{"compound": "MnP", "system": "(001)-oriented film, ca. 9 Å thick, outermost phosphorus exchanged for arsenic", "method": "r2SCAN+rVV10", "remark": "doubtful: the cells may be in different spin or electronic states, so their differences needn't come from the stated change", "mean density of states in a window of roughly ±0.2 eV centred on EF [states/eV per atom]": 0.432, "spin polarisation in the vicinity of the Fermi level [%]": -52.62, "maximum local spin moment [Bohr magnetons]": 3.057}
{"compound": "ordered Hf0.5Zr0.5SiO4", "space_group": "I-4m2, #119", "method": "DFT (PBE)", "mean atomic volume [Å³ per atom]": 11.1}
{"compound": "θ-Al2O3", "method": "HSE06@PBE", "calculated Eg^dir [eV]": 6.567, "experiment": "Al2O3 (R-3c): band gap 8.8 eV"}
{"compound": "(11-20)-oriented ordered Mg0.5Hg0.5Se surface", "space_group": "R3m, #160", "system": "6.4 Å slab", "method": "HSE06@PBE", "calculated Eg^dir [eV]": 2.227}
{"compound": "WSiC2", "space_group": "R3m", "system": "(11-20) surface, 9.3 Å film", "method": "DFT (PBE)", "surface energy γ [J/m2]": 1.92}
{"compound": "TaMoSe4", "space_group": "Pmmn, #59", "method": "PBE+D3(BJ)", "mean atomic volume [Å³ per atom]": 20.5}
{"compound": "MgCdZnO3", "space_group": "Cm, #8", "system": "with +1% equibiaxial strain applied parallel to (11-20)", "method": "PBE0@PBE", "calculated largest spacing between adjacent energy levels near the Fermi level [eV]": 3.342, "calculated highest occupied to lowest unoccupied eigenvalue gap [eV]": 3.342}
{"compound": "Ga2BP3", "space_group": "Cc, #9", "system": "sulfur substituting for phosphorus (site 2 of 3), substituted fraction x = 1/18", "method": "PET-OMat-S (machine-learned potential)", "substitution energy [eV]": 0.21}
{"compound": "NaAlSi", "system": "(100)-oriented film, ca. 8 Å thick, outermost aluminum exchanged for tin", "method": "r2SCAN+D3(BJ)", "work function φ [eV]": 3.75}
{"compound": "TaSnSe4", "space_group": "P-3m1, #164", "system": "neutral selenium vacancy defect (next to 3 Ta), 24-site supercell", "method": "PBE+D3(BJ)", "mean density of states in a window of roughly ±0.4 eV centred on EF [states/eV per atom]": 0.280}
{"compound": "In2GaAlO6", "space_group": "P-6m2", "system": "Cl substituting for O (next to 1 Al), 1 in 24", "method": "DFT-LDA", "a [Å]": 3.274, "c [Å]": 12.22, "avg. dopant–NN distance [Å]": 2.205, "ΔV_atom/V_atom [%]": 4.044}
{"compound": "ordered Ta0.75Nb0.25", "space_group": "Fm-3m, #225", "method": "WC", "remark": "doubtful: it includes the strain energy of another functional's geometry", "mixing energy relative to Ta and Nb in the Im-3m structure [meV/atom]": -0.066}
{"compound": "ordered Zr0.5Ti0.5N", "space_group": "P4/mmm, #123", "method": "DFT (PBE)", "mean density of states in a window of roughly ±0.4 eV centred on EF [states/eV per atom]": 0.394}
{"compound": "Sb2S3", "space_group": "C2/m", "method": "PET-OMat-S+D3(BJ) (machine-learned potential)", "mean atomic volume [Å³ per atom]": 23.9, "experiment": "Sb2S3 (Pnma): volume 24.38 Å³/atom (293 K, diffraction)"}
{"compound": "(11-20)-oriented MnZnO2 surface", "space_group": "P-6m2, #187", "system": "5.3 Å slab", "method": "MACE-MPA-0 (machine-learned potential)", "remark": "not the ground state", "surface energy γ [J/m2]": 0.89}
{"compound": "NiP2O6", "space_group": "C2/c, #15", "method": "LDA+U", "maximum local spin moment [Bohr magnetons]": 1.739}